Calculated properties

BaMnPb2 in I4/mmm by PET-OMat-S (machine-learned potential) (remark: not the ground state) → Voigt–Reuss–Hill shear modulus 10.29 GPa, Young's modulus (Voigt–Reuss–Hill average) 27.14 GPa, c11 47.37 GPa, c12 19.22 GPa, c13 15.97 GPa, c33 32.48 GPa
AlGa2InAs4 in Pm by GW (G0W0 from PBE) → calculated minimum vertical band gap 1.255 eV
PbTaS2 in P63/mmc by DFT-r2SCAN → formation energy from the elements -1.01 eV atom⁻¹
Ga4ZnCdO8 in F-43m by MACE-MPA-0 (machine-learned potential) → Voigt–Reuss–Hill shear modulus 60.18 GPa, Young's modulus (Voigt–Reuss–Hill average) 160.2 GPa, c11 203.8 GPa, c12 135.1 GPa, c44 87.61 GPa, Poisson's ratio from the Hill-averaged bulk and shear moduli 0.331
TaGe in F-43m by PET-OMAD-S (machine-learned potential) → volume per atom 24.1 A^3/atom
Mn2HfSr3O9 in P-3m1 by PBE+U → volume per atom 12.7 A^3/atom
ordered Mg0.5Zn0.5Se in P3m1, uniaxially strained by +2.25% along [11-20], zero transverse strain by DFT-PBE → lowest optical phonon frequency at Γ (imaginary shown as negative) 54.71 cm^-1, mean clamped-ion dielectric constant 5.912, static refractive index n(0) averaged over directions 2.431
GaAl3B2As6 in Cm, -1.5% biaxial strain in the (001) plane by PET-OMat-S (machine-learned potential) → volume per atom 19.7 A^3/atom
SiO2 in I41/amd by PBE+D3(BJ) → formation energy from the elements -2.67 eV atom⁻¹; vs experimental value: SiO2 (phase not stated): formation enthalpy = -910.7 kJ/mol (298 K)
ordered Zr0.5Ti0.5O2 in Pc, same cell size and shape as HfZrO4 by PBEsol+U → calculated minimum vertical band gap 3.240 eV; vs experimental value: unstrained Zr0.5Ti0.5O2 (alloy, Pbcn): band gap = 3.65 eV (diffuse reflectance at room temperature)
AgCuBr2 in R-3m, on the lattice of AgCuCl2 by HSE06+D3(BJ) → calculated bandgap 2.03 eV
InCr2LiF8 in I422, +2.4% (001) biaxial strain by DFT-PBEsol → maximum local spin moment 3.427 μ_B
InKRb2F6 in Fm-3m by DFT-r2SCAN → volume per atom 19.0 A^3/atom; vs experimental value: volume = 18.78 Å³/atom (298 K, diffraction)
SnZrBa2O6 in P4/mmm, +2.4% (001) biaxial strain by DFT-r2SCAN → electron effective mass m* 0.31 m0
fcc In by DFT-PBEsol → average DOS within approximately ±0.2 eV of the Fermi level 0.451 states/eV per atom, average Fermi velocity 14.57 10⁵ m/s, c11 44.84 GPa, c12 46.23 GPa, c44 10.64 GPa
V2CoO6 in C2/m by DFT (LDA) (remark: doubtful: it includes the strain energy of another functional's geometry) → formation energy from the elements -2.25 eV atom⁻¹
SnPtS in P213, [110], [001] shear strain component = +1.12% by HSE06@PBE → calculated minimum vertical band gap 1.255 eV
MoAs in I41md, same cell size and shape as NbAs by DFT-PBE → average DOS within approximately ±0.2 eV of the Fermi level 0.748 states/eV per atom, average Fermi velocity 3.348 10⁵ m/s
P2S5 in Fdd2 by LAK → electron effective mass m* 0.64 m0
MoAg in Cmmm by PET-OMat-S (machine-learned potential) (remark: without LO-TO splitting) → ω_max(Γ) 198 cm^-1
Ca2SeSO6 in Pmn21, +1.2% (001) biaxial strain by DFT-PBE → distance from selenium to the furthest atom in its first coordination sphere 1.728 Å, (001) out-of-plane strain -1.352 %
TaAlO4 in P-6m2 by PBE+D3(BJ) (remark: doubtful) → average DOS within approximately ±0.4 eV of the Fermi level 0.682 states/eV per atom
MoWS3Se in P3m1, +2% (0001) biaxial strain by GFN1-xTB (tight binding) → harmonic mean of the directional hole effective masses 0.596 m0, E_strained − E_unstrained 8.702 meV atom⁻¹, direction-averaged in-plane stress σ_ip (positive for tension) 3.799 GPa
ReVS4, two-dimensional (2D) nanosheet, biaxial strain ε_∥ = -1% by DFT-r2SCAN → ionization potential 5.81 eV
Pb2SbPO6 in Fm-3m by DFT-PBE → volume per atom 13.0 A^3/atom
PbZnAg2S4 in I-42m by SevenNet-0 (machine-learned potential) → formation energy from the elements -0.26 eV atom⁻¹
NiK2F4 in I4/mmm, [100], [001] shear strain component = +3% by DFT-PBE → maximum local spin moment 1.593 μ_B, E_strained − E_unstrained 0.765 meV atom⁻¹, shear stress component 0.522 GPa; vs experimental value: unstrained NiK2F4 (NiK2F4 type, I4/mmm): ordered moment = 2 μB (for Ni)
In2PSb in P-4m2 by DFT-PBE → formation energy from the elements -0.15 eV atom⁻¹
ordered Si0.125Ge0.875 in P3m1 by DFT (LDA) → volume per atom 22.2 A^3/atom
CoFe6Mn in P4/mmm, -0.5% (001) biaxial strain by PET-OMat-S (machine-learned potential) → E_strained − E_unstrained 0.435 meV atom⁻¹, direction-averaged in-plane stress σ_ip (positive for tension) -1.230 GPa
Au4Ni2Pd3Sb3 in P3m1 by DFT-PBE → magnetic moment per atom 0.08 μ_B/atom
SiGe in R-3m, +1.5% biaxial strain in the (0001) plane, other dimensions held by LAK → electron effective mass m* 0.10 m0